Calculated properties

With Boltzmann equation in r2SCAN+rVV10, we obtain for chalcopyrite MgSnAs2 [I-42d, no. 122] a share of the lattice thermal conductivity that is tunnelling between modes at 300 K by the Boltzmann equation in r2SCAN of 0.93 %, a ratio of the best direction's lattice thermal conductivity to the worst's at 300 K by the Boltzmann equation in r2SCAN of 1.04, a lattice thermal conductivity in its worst direction at 300 K by the Boltzmann equation in r2SCAN of 12.90 W/(m K), a mean width of the phonons, as a share of their frequency, at 300 K by the Boltzmann equation in r2SCAN of 0.77 % and a mean lattice thermal conductivity in r2SCAN with dispersion forces at 300 K of 13.1 W/(m K). With Boltzmann equation in r2SCAN, we obtain for ZnAl2GeN4 [I-42m, no. 121] a share of the lattice thermal conductivity that is tunnelling between modes at 300 K by the Boltzmann equation in r2SCAN of 0.23 %, a ratio of the best direction's lattice thermal conductivity to the worst's at 300 K by the Boltzmann equation in r2SCAN of 1.11, a lattice thermal conductivity in its worst direction at 300 K by the Boltzmann equation in r2SCAN of 73.56 W/(m K), a mean width of the phonons, as a share of their frequency, at 300 K by the Boltzmann equation in r2SCAN of 0.43 % and a mean lattice thermal conductivity in r2SCAN at 300 K of 79.0 W/(m K). With Boltzmann equation in r2SCAN, we obtain for Rb2MgSiTe4 [I-42m, no. 121] a share of the lattice thermal conductivity that is tunnelling between modes at 300 K by the Boltzmann equation in r2SCAN of 8.43 %, a ratio of the best direction's lattice thermal conductivity to the worst's at 300 K by the Boltzmann equation in r2SCAN of 2.39, a lattice thermal conductivity in its worst direction at 300 K by the Boltzmann equation in r2SCAN of 0.64 W/(m K), a mean width of the phonons, as a share of their frequency, at 300 K by the Boltzmann equation in r2SCAN of 2.39 % and a mean lattice thermal conductivity at 300 K by the Boltzmann equation in r2SCAN of 0.93 W/(m K). With Boltzmann equation in r2SCAN, we obtain for ordered Cd0.75Zn0.25O [Pmn21, no. 31] a share of the lattice thermal conductivity that is tunnelling between modes at 300 K by the Boltzmann equation in r2SCAN of 3.00 %, a ratio of the best direction's lattice thermal conductivity to the worst's at 300 K by the Boltzmann equation in r2SCAN of 1.46, a lattice thermal conductivity in its worst direction at 300 K by the Boltzmann equation in r2SCAN of 5.63 W/(m K), a mean width of the phonons, as a share of their frequency, at 300 K by the Boltzmann equation in r2SCAN of 1.30 % and a mean lattice thermal conductivity in r2SCAN at 300 K of 6.79 W/(m K). Calculations on SrLu2O4 [Cmcm, no. 63] with Boltzmann equation in r2SCAN yield a share of the lattice thermal conductivity that is tunnelling between modes at 300 K by the Boltzmann equation in r2SCAN of 3.70 %, a ratio of the best direction's lattice thermal conductivity to the worst's at 300 K by the Boltzmann equation in r2SCAN of 1.96, a lattice thermal conductivity in its worst direction at 300 K by the Boltzmann equation in r2SCAN of 6.34 W/(m K), a mean width of the phonons, as a share of their frequency, at 300 K by the Boltzmann equation in r2SCAN of 1.93 % and a mean lattice thermal conductivity in r2SCAN at 300 K of 8.91 W/(m K). Calculations on ordered Ga1.5Al0.5O3 [P-1, no. 2] with Boltzmann equation in r2SCAN yield a share of the lattice thermal conductivity that is tunnelling between modes at 300 K by the Boltzmann equation in r2SCAN of 3.00 %, a ratio of the lattice thermal conductivity in r2SCAN at 300 K in the best direction to that in the worst of 1.32, a lattice thermal conductivity in r2SCAN at 300 K in the worst direction of 13.25 W/(m K), a mean width of the phonons, as a share of their frequency, in r2SCAN at 300 K of 1.1 % and a mean lattice thermal conductivity at 300 K by the Boltzmann equation in r2SCAN of 15.73 W/(m K). Calculations on AgGaSnSe4 [I-4, no. 82] with Boltzmann equation in r2SCAN+rVV10 yield a share of the lattice thermal conductivity that is tunnelling between modes at 300 K by the Boltzmann equation in r2SCAN of 2.80 %, a ratio of the best direction's lattice thermal conductivity to the worst's at 300 K by the Boltzmann equation in r2SCAN of 1.12, a lattice thermal conductivity in its worst direction at 300 K by the Boltzmann equation in r2SCAN of 2.03 W/(m K), a mean width of the phonons, as a share of their frequency, at 300 K by the Boltzmann equation in r2SCAN of 1.97 % and a mean lattice thermal conductivity at 300 K by the Boltzmann equation in r2SCAN of 2.12 W/(m K). Calculations on orthorhombic MgSiN2 [Pna21, no. 33] with Boltzmann equation in r2SCAN yield a share of the lattice thermal conductivity that is tunnelling between modes at 300 K by the Boltzmann equation in r2SCAN of 0.53 %, a ratio of the best direction's lattice thermal conductivity to the worst's at 300 K by the Boltzmann equation in r2SCAN of 1.13, a lattice thermal conductivity in its worst direction at 300 K by the Boltzmann equation in r2SCAN of 53.65 W/(m K), a mean width of the phonons, as a share of their frequency, at 300 K by the Boltzmann equation in r2SCAN of 0.41 % and a mean lattice thermal conductivity at 300 K by the Boltzmann equation in r2SCAN of 58.30 W/(m K). In the lab, MgSiN2 (Pna21) shows a thermal conductivity of 21.9 W/(m K) (ceramic). Calculations on Cd2SnSiP4 [I-4, no. 82] with Boltzmann equation in r2SCAN yield a share of the lattice thermal conductivity that is tunnelling between modes at 300 K by the Boltzmann equation in r2SCAN of 0.00 %, a ratio of the best direction's lattice thermal conductivity to the worst's at 300 K by the Boltzmann equation in r2SCAN of 1.13, a lattice thermal conductivity in its worst direction at 300 K by the Boltzmann equation in r2SCAN of 10.94 W/(m K), a mean width of the phonons, as a share of their frequency, at 300 K by the Boltzmann equation in r2SCAN of 1.00 % and a mean lattice thermal conductivity in r2SCAN at 300 K of 11.9 W/(m K). Calculations on Gd2Si2O7 [P21/c, no. 14] with Boltzmann equation in r2SCAN yield a share of the lattice thermal conductivity that is tunnelling between modes at 300 K by the Boltzmann equation in r2SCAN of 14.91 % and a mean width of the phonons, as a share of their frequency, in r2SCAN at 300 K of 1.8 %. With Boltzmann equation in r2SCAN, we obtain for CaAl9ZrO15(BO3) [P63/m] a share of the lattice thermal conductivity that is tunnelling between modes at 300 K by the Boltzmann equation in r2SCAN of 16.35 %, a ratio of the best direction's lattice thermal conductivity to the worst's at 300 K by the Boltzmann equation in r2SCAN of 1.56, a lattice thermal conductivity in its worst direction at 300 K by the Boltzmann equation in r2SCAN of 5.43 W/(m K), a mean width of the phonons, as a share of their frequency, in r2SCAN at 300 K of 1.4 % and a mean lattice thermal conductivity in r2SCAN at 300 K of 6.44 W/(m K). Calculations on ErYAl2O6 [Pmc21] with Boltzmann equation in r2SCAN yield a share of the lattice thermal conductivity that is tunnelling between modes at 300 K by the Boltzmann equation in r2SCAN of 6.00 %, a ratio of the best direction's lattice thermal conductivity to the worst's at 300 K by the Boltzmann equation in r2SCAN of 1.17, a lattice thermal conductivity in its worst direction at 300 K by the Boltzmann equation in r2SCAN of 8.46 W/(m K), a mean width of the phonons, as a share of their frequency, at 300 K by the Boltzmann equation in r2SCAN of 1.50 % and a mean lattice thermal conductivity in r2SCAN at 300 K of 9.3 W/(m K). Calculations on CaGa2O4 [P21/c, no. 14] with Boltzmann equation in r2SCAN yield a share of the lattice thermal conductivity that is tunnelling between modes at 300 K by the Boltzmann equation in r2SCAN of 31.52 %, a ratio of the lattice thermal conductivity in r2SCAN at 300 K in the best direction to that in the worst of 1.16, a lattice thermal conductivity in r2SCAN at 300 K in the worst direction of 2.11 W/(m K), a mean width of the phonons, as a share of their frequency, in r2SCAN at 300 K of 2.7 % and a mean lattice thermal conductivity at 300 K by the Boltzmann equation in r2SCAN of 2.26 W/(m K). Calculations on CuPt-ordered GaAlAs2 [R3m] with Boltzmann equation in r2SCAN yield a share of the lattice thermal conductivity that is tunnelling between modes at 300 K by the Boltzmann equation in r2SCAN of 0.15 %, a ratio of the best direction's lattice thermal conductivity to the worst's at 300 K by the Boltzmann equation in r2SCAN of 1.18, a lattice thermal conductivity in its worst direction at 300 K by the Boltzmann equation in r2SCAN of 39.22 W/(m K), a mean width of the phonons, as a share of their frequency, in r2SCAN at 300 K of 0.3 % and a mean lattice thermal conductivity at 300 K by the Boltzmann equation in r2SCAN of 43.91 W/(m K). Experimentally, Al0.5Ga0.5As (alloy, F-43m) has a thermal conductivity of 11 W/(m K) (alloy). Calculations on SrAl2O4 [P63, no. 173] with Boltzmann equation in r2SCAN yield a share of the lattice thermal conductivity that is tunnelling between modes at 300 K by the Boltzmann equation in r2SCAN of 49.36 %, a ratio of the lattice thermal conductivity in r2SCAN at 300 K in the best direction to that in the worst of 1.42, a lattice thermal conductivity in r2SCAN at 300 K in the worst direction of 1.40 W/(m K), a mean width of the phonons, as a share of their frequency, in r2SCAN at 300 K of 3.4 % and a mean lattice thermal conductivity at 300 K by the Boltzmann equation in r2SCAN of 1.60 W/(m K). Calculations on Ca5In2Sb6 [Pbam] with Boltzmann equation in r2SCAN+rVV10 yield a share of the lattice thermal conductivity that is tunnelling between modes at 300 K by the Boltzmann equation in r2SCAN of 11.80 %, a ratio of the best direction's lattice thermal conductivity to the worst's at 300 K by the Boltzmann equation in r2SCAN of 1.83, a lattice thermal conductivity in its worst direction at 300 K by the Boltzmann equation in r2SCAN of 1.11 W/(m K), a mean width of the phonons, as a share of their frequency, at 300 K by the Boltzmann equation in r2SCAN of 2.05 % and a mean lattice thermal conductivity at 300 K by the Boltzmann equation in r2SCAN of 1.42 W/(m K). Experiment gives it a thermal conductivity of 1.1 W/(m K) (polycrystal, 320 K, less the electrons' part).